## Ta3NbN4O4 in Cm, monoclinic, under biaxial strain of +3% in the (001) plane, other dimensions fixed
DFT (PBEsol) results
remark: doubtful
hole mass (harmonic mean over directions): 2.083 m_e

## YSi2TaO8 in I-4, tetragonal
DFT (PBE) results
hole mass (harmonic mean over directions): 1.579 m_e

## Zn2SnSiO6 in R3, +0.8% biaxial strain in the (0001) plane
DFT (PBEsol) results
hole mass (harmonic mean over directions): 2.268 m_e
energy relative to the unstrained cell: 1.568 meV/atom
mean in-plane stress, positive in tension: 3.380 GPa

## ScGe2SbTe5 in P3m1
DFT (r2SCAN) results
hole mass (harmonic mean over directions): 0.088 m_e

## SiO2 in P6322, hexagonal
revPBE results
remark: doubtful
hole mass (harmonic mean over directions): 1.623 m_e

## half-Heusler TiCoSb in F-43m
LDA+U+SOC results
hole mass (harmonic mean over directions): 0.815 m_e
observed: hole mass 1.9 m_e (half-Heusler C1b, single crystal, heavy holes, ARPES)

## O3-type NaCoO2, 5 GPa
DFT (PBE) results
hole mass (harmonic mean over directions): 4.329 m_e

## perovskite LaScO3, (001) biaxial strain, ε = +2%
DFT (PBEsol) results
hole mass (harmonic mean over directions): 1.549 m_e
energy relative to the unstrained cell: 7.952 meV/atom
mean in-plane stress, positive in tension: 4.944 GPa